DFT results

When ordered Sb$_{2}$S$_{1.5}$Te$_{1.5}$ in C2/m (+0.75% biaxial strain in the (100) plane) is calculated with PBE+D3(BJ), the volume per atom is 28.4 A^3/atom.
We ran GW (G0W0 from PBE) on ordered Si$_{0.5}$Ge$_{0.5}$ in I$\bar{4}$m2 (+3% uniaxial strain along [110], other dimensions held) and found that its calculated smallest direct gap is 0.896 eV.
When MoLaMgTlO$_{6}$ in F$\bar{4}$3m is calculated with LDA (remark: doubtful: it includes the strain energy of another functional's geometry), the E$_{form}$ is -2.49 eV atom⁻¹.
We ran rev-vdW-DF2 on a nanosheet of MoWS$_{2}$Te$_{2}$ and found that its calculated E$_{g}$ is 1.25 eV.
When ScZrVMn in Pmmm (+6.75% shear strain between [100] and [010]) is calculated with SevenNet-l3i5 (machine-learned potential) (remark: not the ground state), the strain energy is 5.330 meV/atom and the shearing stress is 1.474 GPa.
When V$_{2}$Nb$_{3}$N$_{5}$ in C2/m is calculated with GGA-PBE (remark: not the ground state), the ρ is 7.428 g/cm³, the average nearest-neighbour interatomic distance is 2.107 Å, the a is 9.664 Å, the b lattice parameter is 4.313 Å, the unit-cell edge length c is 6.815 Å and the angle β between the conventional lattice vectors a and c is 134.8 °.
We ran PBE+U on EuRh2SiP in I4/mmm and found that its a is 4.275 Å and its unit-cell edge length c is 19.08 Å.
We ran LDA (VWN) on ordered Sn$_{0.5}$Si$_{0.5}$O$_{2}$ in Cmmm (-3% biaxial strain in the (001) plane, other dimensions held) and found that its calculated E$_{g}$ is 2.87 eV.
We ran GGA-PBE on CoRh in Pm$\bar{3}$m and found that its ρ is 10.28 g/cm³, its average nearest-neighbour interatomic distance is 2.570 Å, its a is 2.968 Å and its minimum nearest-neighbour distance for Rh is 2.570 Å.
When MgCoO2 in P4/mmm is calculated with GGA-PBEsol, the net magnetic moment μ is 0.39 μB per atom.
Experimentally, WSSe (alloy, P63/mmc) has an optical gap of 1.77 eV (1 layer, micro-photoluminescence peak). We ran optB88-vdW on WSSe in P-3m1 and found that its calculated smallest direct gap is 1.668 eV.
In the lab, RbAsF6 (R-3) shows a = 7.497 Å (single crystal, single-crystal X-ray diffraction). When rubidium hexafluoroarsenate in R$\bar{3}$ is calculated with r²SCAN, the ρ is 3.788 g/cm³, the average nearest-neighbour interatomic distance is 1.893 Å, the a is 7.461 Å, the unit-cell edge length c is 7.484 Å and the ⟨d$_{NN}$⟩ (Rb site, 12-fold coordination) is 3.017 Å.
We ran revPBE+D3(BJ) on TlAsI$_{4}$ in Cmmm and found that its E$_{form}$ is -0.60 eV atom⁻¹.
We ran rev-vdW-DF2 on SnGeSb8Te14 in P2/m and found that its a is 7.517 Å, its b lattice parameter is 4.327 Å, its unit-cell edge length c is 23.62 Å, its ρ is 6.381 g/cm³, its average nearest-neighbour interatomic distance is 3.046 Å and its angle β between the conventional lattice vectors a and c is 90.37 °.
When Cu$_{2}$CaGe$_{2}$ in I4/mmm is calculated with GGA-PBE, the volume per atom is 17.7 A^3/atom.
We ran LDA on VTi$_{2}$WS$_{8}$ in Cmm2 (+3.6% biaxial strain in the (001) plane, other dimensions held) and found that its calculated E$_{g}$ is 0.00 eV.
We ran GGA-PBEsol on Hg$_{4}$S$_{2}$SeTe in P1 (P1 order with 50% unlike pairs) and found that its relative energy vs. the Cm ordering with 46% heteroatomic pairs is -4.856 meV/atom.
When TaLiNCl in P$\bar{6}$m2 is calculated with GGA-PBEsol, the ρ is 7.463 g/cm³, the average nearest-neighbour interatomic distance is 2.298 Å, the a is 3.021 Å, the unit-cell edge length c is 13.36 Å and the ⟨d$_{NN}$⟩ (Ta site, 6-fold coordination) is 2.366 Å.
We ran SevenNet-l3i5+D3(BJ) (machine-learned potential) on HfSSe in P2$_{1}$/m (-1.6% uniaxial strain along [001]) and found that its volume per atom is 22.9 A^3/atom.
We ran GGA-PBEsol on BiNaK$_{2}$F$_{6}$ in P4/mmm (at 3 GPa) and found that its a is 4.423 Å, its unit-cell edge length c is 8.886 Å, its ρ is 4.053 g/cm³, its average nearest-neighbour interatomic distance is 2.299 Å, its shortest Na–neighbor distance in the first coordination shell is 2.211 Å and its longest Na bond length in the first coordination shell is 2.256 Å.
When MoMnCa$_{2}$O$_{6}$ in R$\bar{3}$m is calculated with r²SCAN, the net magnetic moment μ is 0.00 μB per atom.
When Ru$_{3}$O in P$\bar{3}$1c (on the lattice of Mo3O) is calculated with GGA-PBE, the DOS within ~0.4 eV of E$_{F}$ is 1.026 states/eV per atom.
We ran rev-vdW-DF2 on MoWSe$_{2}$Te$_{2}$ in P3m1 (-1% biaxial strain in the (0001) plane) and found that its a is 3.384 Å, its unit-cell edge length c is 13.65 Å, its ρ is 8.496 g/cm³, its average nearest-neighbour interatomic distance is 2.607 Å, its shortest Se–neighbor distance in the first coordination shell is 2.548 Å and its longest Se bond length in the first coordination shell is 2.555 Å.
When BST50 in Fm$\bar{3}$m (+1.5% uniaxial strain along [111]) is calculated with CHGNet 0.3.0 (machine-learned potential), the strain energy is 1.924 meV/atom and the uniaxial stress (tension positive) is 3.235 GPa.
Experimentally, VN (Fm-3m) has a volume of 8.82 Å³/atom (293 K, diffraction). We ran GGA-PBEsol on rock-salt vanadium nitride and found that its volume per atom is 8.5 A^3/atom.
We ran GGA-PBEsol on V$_{2}$Nb$_{4}$C$_{3}$N$_{3}$ in P3m1 and found that its a is 3.066 Å, its unit-cell edge length c is 14.89 Å, its ρ is 7.553 g/cm³, its average nearest-neighbour interatomic distance is 2.134 Å, its shortest C–neighbor distance in the first coordination shell is 2.042 Å and its longest C bond length in the first coordination shell is 2.219 Å.
When TlIn2P3 in P3m1 (+4.5% uniaxial strain along [1-100]) is calculated with GGA-PBEsol, the volume per atom is 26.5 A^3/atom.
When ordered Sn$_{0.125}$Si$_{0.875}$C in Pm (+2.25% shear strain between [010] and [001]) is calculated with HSE06@PBE, the calculated E$_{g}$ is 2.40 eV.
When NaAuTe in P63/mmc is calculated with r²SCAN (remark: without LO-TO splitting), the ω$_{max}$(Γ) is 129 1/cm.
We ran TPSS on TlGaBi2 in P-4m2 (remark: doubtful) and found that its DOS within ~0.2 eV of E$_{F}$ is 0.297 states/eV per atom.
When SrPbTi2O6 in I-42m (-0.5% biaxial strain in the (001) plane) is calculated with PET-OMAD-S (machine-learned potential), the strain energy is 0.595 meV/atom and the mean in-plane normal stress in the tension-positive convention is -1.593 GPa.
When NbNiSi4 in F222 is calculated with SCAN, the volume per atom is 13.6 A^3/atom.